DFT results

rocksalt HfN by TM → volume 11 Å³/atom [measured: volume = 11.53 Å³/atom (diffraction)]
Ti3Bi (P6_3/mmc) by DFT-PBEsol → volume 18 Å³/atom
V4MoAl (P4/mmm) by HISS → volume 14 Å³/atom
Ga2AlBSb4 (P3m1), +2% (0001) biaxial strain by r2SCAN+SOC → volume 27 Å³/atom
GeSi10C (P3m1) by SOGGA → volume 18 Å³/atom
MgHgZn2Te4 (P3m1) by PET-OMat-S (machine-learned potential) → volume 33 Å³/atom
chalcopyrite MgSiN2 by DFT-r2SCAN → volume 11 Å³/atom
Ga2AlPSb2 (P3m1), +0.75% uniaxial strain parallel to [1-100] by PET-OMat-S (machine-learned potential) → volume 27 Å³/atom
Y4SnN2S (P-6m2) by AM05 → volume 19 Å³/atom
ZnIn2SnN4 (I-4) by DFT (LDA) → volume 14 Å³/atom
Ti5MoCo4 (P4/mmm), -1.5% (110) biaxial strain by EAM (force field) → volume 14 Å³/atom
MgAu2SnSSe3 (Cm) by ωB97X → volume 27 Å³/atom
Al3P2Bi (P-4m2) by vdW-DF-cx → volume 24 Å³/atom
CuAl (Pm-3m) by rSCAN → volume 13 Å³/atom [measured: CuAl (C2/m): volume = 14.03 Å³/atom (diffraction)]
ordered BSi1.5Ge0.5P (C2) by DFT-HSE06 → volume 16 Å³/atom
ordered Sr0.5Ca0.5Sc2O4 (F-43m), +0.75% (110) biaxial strain by DFT-HSE06 → volume 14 Å³/atom
LaY5Sc2O12 (P1) by MACE-MPA-0 (machine-learned potential) → volume 15 Å³/atom
chalcopyrite-type CuPN2, +0.8% uniaxial strain parallel to [001] by DFT-PBEsol → volume 9 Å³/atom
TiTaN (P4/nmm) by DFT-PBEsol → volume 12 Å³/atom
MgLaPd2Al (I-4m2) by DFT (LDA) → volume 20 Å³/atom
ZnSiN2 (I-42d) by HISS → volume 10 Å³/atom
TiIrCu (Cmcm) by DFT (LDA) → volume 14 Å³/atom
rocksalt CaSe (Fm-3m), +1% uniaxial strain parallel to [111] by optB88-vdW → volume 26 Å³/atom
Ga2Al3As5 (Cm), -0.8% uniaxial strain along [100] by DFT (LDA) → volume 22 Å³/atom